DFT results

Cs2PdI2Cl4 in #139 / HSE06 / calculated widest gap near the Fermi level: 1.674 eV / calculated gap between filled and empty levels: 1.674 eV
InAl3N2P2 in #6, Sn at the In position (SnIn), 1 in 4 / HSE06 / calculated widest gap near the Fermi level: 0.549 eV / calculated gap between filled and empty levels: 0.000 eV
Sc6IrO12 in #148 / PBEsol / calculated widest gap near the Fermi level: 2.547 eV / calculated gap between filled and empty levels: 0.302 eV
Mg2Ge2PAs3 in #5, Te at the As position (TeAs) (site 1 of 2), 1 in 12 / HSE06 / calculated widest gap near the Fermi level: 1.280 eV / calculated gap between filled and empty levels: 0.000 eV
MoBr3 in #59, I at the Br position (IBr) (site 1 of 4), 1 in 24 / HISS / calculated widest gap near the Fermi level: 3.637 eV / calculated gap between filled and empty levels: 3.637 eV / net spin moment of the cell: 0.000 μB / largest spin moment on one atom: 2.292 μB
Ca5ZnO6 in #12, Ga at the Zn position (GaZn), 1 in 4 / PBEsol / calculated widest gap near the Fermi level: 2.339 eV / calculated gap between filled and empty levels: 0.100 eV
La5GaTe8 in I-4, Ca substituting for La (site 2 of 2), 1 in 10 / HSE06 / calculated widest gap near the Fermi level: 0.828 eV / calculated gap between filled and empty levels: 0.000 eV
CsBr3 in #166, S at the Br position (SBr) (2-fold site), 1 in 24 / AM05 / calculated widest gap near the Fermi level: 1.188 eV / calculated gap between filled and empty levels: 0.000 eV
Li4Sr3Si2N6 in #12, neutral missing Li atom (VLi), 45-atom cell / HSE06 / calculated widest gap near the Fermi level: 3.334 eV / calculated gap between filled and empty levels: 0.000 eV
Cu2CdGeSe2Te2 in #5 / PBE0 (remark: doubtful) / calculated widest gap near the Fermi level: 1.405 eV
SrS2 in #15 / HSE06 / calculated widest gap near the Fermi level: 2.509 eV / calculated gap between filled and empty levels: 2.509 eV [experimental value: SrS2 (C2/c): band gap = 2.47 eV (nanostructure, diffuse reflectance)]
MgCdSn4O6 in #8, neutral missing O atom (VO) (next to 1 Cd, 1 Mg and 2 Sn), 36-atom cell / rVV10 / calculated widest gap near the Fermi level: 0.906 eV / calculated gap between filled and empty levels: 0.906 eV
triclinic CaGe2O5, C at the O position (CO) (site 4 of 5), 10% C / PBEsol / calculated widest gap near the Fermi level: 1.163 eV / calculated gap between filled and empty levels: 1.163 eV
Al3P2Sb in #156, S at the P position (SP) (site 1 of 2), 1 in 18 / HSE06 / calculated widest gap near the Fermi level: 0.842 eV / calculated gap between filled and empty levels: 0.000 eV
Ga5As3Sb2 in #8 / PBE0 / calculated widest gap near the Fermi level: 1.297 eV / calculated gap between filled and empty levels: 1.297 eV [experimental value: GaAs0.6Sb0.4 (alloy, F-43m): band gap = 0.95 eV (298 K, E0 transition; flash-evaporated films and bulk samples, optical measurement)]
PoS in #1, neutral interstitial O atom (O_i), 24-atom cell / PBEsol / calculated widest gap near the Fermi level: 0.341 eV / calculated gap between filled and empty levels: 0.341 eV